Simulation summary

[hybrid DFT (HSE06)] ordered Ge0.25Si0.75 in P1, triclinic: calculated widest gap near the Fermi level = 1.182 eV, calculated gap between filled and empty levels = 1.182 eV
[PBE+rVV10L] CdZn2S3(100) surface in I-4m2, tetragonal, 5.9-Å-thick slab: ionization potential = 5.89 eV
[DFT (PBEsol)] half-Heusler yttrium platinum antimonide, Sb_Y (q = 0) defect, calculated in a cell of 24 atoms: mean outward shift of the defect site's first shell of neighbours = -0.022 Å, largest shift of a host atom = 0.043 Å
[PBE+D3(BJ)] InGaSeTe in R3m, rhombohedral, V_Te (q = 0) defect, (0001) biaxial strain ε = +1% (indexed on the ordered crystal's axes), 28 atoms per cell: mean outward shift of the defect site's first shell of neighbours = -0.405 Å, largest shift of a host atom = 0.485 Å
[hybrid DFT (HSE06)] HfSn2S5Se, P_S defect (site 3 of 5) in a sheet, x_P = 10% (remark: doubtful: the k-mesh, or the interpolation on it, may be too coarse): work function = 6.70 eV
[HSE06@PBE] hexagonal gallium telluride, nanosheet, 3-layer stack: calculated smallest direct gap = 1.566 eV [experiment: GaTe (P63/mmc): smallest direct gap 1.45 eV (film, optical transmission)]
[DFT (PBEsol)] ordered Hf0.75Zr0.25O2 in P-42m, tetragonal: lattice constant a = 5.048 Å, lattice constant c = 5.153 Å
[DFT (LDA)] Na2Ta2S5O in I4/mmm, tetragonal: energy of formation = -1.27 eV per atom